Calculated properties

Crystal	Symmetry	System	Method	Result	measured
PbSc2Te3Se	Pnma	-	r2SCAN meta-GGA	ΔH_f -1.25 eV/atom	-
LaNb7O19	P321	-	r2SCANh	theoretical band gap E_g 3.44 eV	-
Mn3GeO8	Pmmm	-	HSE06 hybrid DFT	ΔH_f -1.64 eV/atom	-
Ba4Pb3Ti4Nb4O24	P-3m1	(10-10) surface	r2SCAN meta-GGA	surface energy σ 0.96 J/m²	-
MgAlB4	P6/mmm	-	r2SCAN meta-GGA	r2SCAN resistivity of a square wire of width 8 nm at room temperature 17.3 uOhm cm	-
ReBe3(110) surface	Pm-3m	-	DFT (PBEsol)	electron work function 4.99 eV	-
Co2FeGe	Fm-3m	-	a learned potential, quasi-harmonic to first order, on a structure that the potential relaxed and DFT didn't	direction-averaged linear CTE at room temperature (MLIP) 9.6 ×10⁻⁶ K⁻¹; average linear CTE (300–1000 K, MLIP) 10.3 ×10⁻⁶ K⁻¹; Grüneisen γ (300 K, ML potential) 1.67; α_V K_T (300 K, ML potential) 5.50 MPa/K; a-axis CTE at room temperature (MLIP) 9.6 ×10⁻⁶ K⁻¹; linear thermal expansivity parallel to b at room temperature (machine-learned force field) 9.6 ×10⁻⁶ K⁻¹	-
Be2SiP2S	I-4m2	-	r2SCAN meta-GGA	K_0 99 GPa	-
Be2Al2O5	Pna21	temperature: 300	Boltzmann equation in r2SCAN	average κ_L (r2SCAN, 300 K) 19.8 W m⁻¹ K⁻¹; smallest principal value of the lattice thermal conductivity tensor at room temperature from the Boltzmann transport equation with r²SCAN 14.66 W m⁻¹ K⁻¹; ratio of κ_L in the most conductive direction to that in the least conductive at room temperature (Boltzmann transport, r²SCAN) 1.84; average phonon linewidth-to-frequency ratio at room temperature from the Boltzmann transport equation with r2SCAN 0.83 %; r2SCAN BTE coherent share of κ_lat at room temperature 3.48 %	-
LiAu2Sb	Pmmn	-	r2SCAN meta-GGA	rms group velocity of electrons at the Fermi energy 6.99 10⁵ m/s; plasma frequency along the a axis 3.74 eV; ω_p,b 3.15 eV; plasma frequency for light polarized along c 4.16 eV	-
NaLiBeF4	I-4	-	HSE06 hybrid DFT	theoretical direct gap E_g^dir 9.95 eV	-
orthorhombic bismuth tungstate	Pca21	-	HSE06 hybrid DFT	theoretical direct gap E_g^dir 3.37 eV	-
Sr3Ti3O8	Pmmm	double counting: following, bands: r2scan, kelvin: 600, wavelength: 633	r2SCAN+DMFT at 600 K with no U on the anions	theoretical paramagnetic-state gap in the dynamical mean-field theory calculation of optical properties 0.0 eV; DMFT reflectance at 633 nm 12 %; α(633 nm) from DMFT 3.9 per μm; ratio of DMFT to DFT optical spectral weight up to 0.5 eV 85 %; DMFT solar absorptance of a flat metal surface 75 %; visible light transmittance of a 10 nm film (DMFT) 94 %	-
Mg5Zn2Se7	P3m1	-	r2SCAN with independent particles and G0W0's gap	ε_∞ (IPA) 5.70; photovoltaic efficiency limit for an absorber thickness of 500 nm 11.1 %; α at λ = 589 nm 0.72 per μm	-
lanthanum niobate	C2/c	-	r2SCAN meta-GGA	ΔH_f -3.41 eV/atom	-
Na2SbAsSe4	P1	-	DD-r2SCANH with spin-orbit coupling	theoretical band gap E_g 1.69 eV	-
(ClF2)(PF6)	P-1	-	BSE on r2SCAN	Cl K-edge XLD 2.06 Mb; E_CBM − E_peak for the first Cl K-edge XANES peak (BSE) 6.9 eV	-
Gd2HfO5	Cmcm	-	r2SCAN meta-GGA	ΔH_f -3.73 eV/atom	-
LiRu9Pd2	P-6m2	-	r2SCAN meta-GGA	K_0 235 GPa	-
Mg49Ge17Bi6Sb4	F-43m	temperature: 300	Boltzmann equation in PET-MAD, on a structure that the potential relaxed and DFT didn't	fractional contribution of the wave-like channel to κ_ph at room temperature from the BTE using a machine-learning potential (MLP) 48.18 %; τ_4ph⁻¹/τ_tot⁻¹ for heat-carrying phonons at room temperature (machine-learned potential, Boltzmann equation) 10.1 %; thermal-conductivity-weighted median phonon mean free path at room temperature from the BTE with a machine-learning interatomic potential 38.2 nm; lattice thermal conductivity κ_a at room temperature (Boltzmann transport, ML potential) 0.94 W m⁻¹ K⁻¹; b-axis lattice thermal conductivity at room temperature (machine-learned interatomic potential, phonon BTE) 0.94 W m⁻¹ K⁻¹; c-axis phonon thermal conductivity κ_ph at room temperature (Boltzmann transport equation, MLFF) 0.94 W m⁻¹ K⁻¹	-
PbSb2Te	R3m	-	r2SCAN+rVV10	net magnetization 0.00 μB/atom	-
Tl2BiInS4	R-3m	-	r2SCAN meta-GGA	ΔH_f -0.58 eV/atom	-
Ta3W4B2(061) surface	Cmmm	-	r2SCAN meta-GGA	surface energy σ 3.70 J/m²	-
Ni-diopside (CaNiSi2O6)	-	temperature: 300	HSE06 hybrid DFT	τ_4ph⁻¹/τ_tot⁻¹ for heat-carrying phonons at room temperature (HSE06, Boltzmann equation) 7.0 %; HSE06 BTE mean free path Λ_50 at 50% thermal conductivity accumulation at room temperature 24.5 nm	-
LaPd2Cd3	P6/mmm	-	r2SCAN meta-GGA	K_0 89 GPa	-
metaboric acid	P21	-	r2SCAN, of the electrons alone, at long wavelengths	birefringence 0.092; real part of the refractive index 1.649	HBO2 (P-43n): refractive index 1.616 (powder, at 589 nm, grain immersion)
anti-ThCr2Si2-type La2BiO2(103) surface	-	-	r2SCAN meta-GGA	electron work function 2.81 eV	-
MnPdO4	Fdd2	-	r2SCAN+U	average volume per atom 9.8 Å³ per atom	-
BiSF(211) surface	P4/nmm	-	DFT (PBEsol)	surface energy σ 0.37 J/m²	-
K4TeAt2	I4/mmm	-	r2SCAN meta-GGA	net magnetization 0.00 μB/atom	-
lanthanum dodecaboride	Fm-3m	spin-orbit: if heavy	anisotropic Eliashberg theory in r2SCAN	superconducting transition temperature from anisotropic Eliashberg theory in r2SCAN, including any correction for spin-orbit coupling 0.0 K	-
La3CBr6	P-1	-	r2SCAN meta-GGA	volumetric mass density 4.37 g/cm^3; E_compound − E_competing phases 44 meV atom⁻¹; crystal binding energy relative to isolated atoms 4.70 eV/atom	-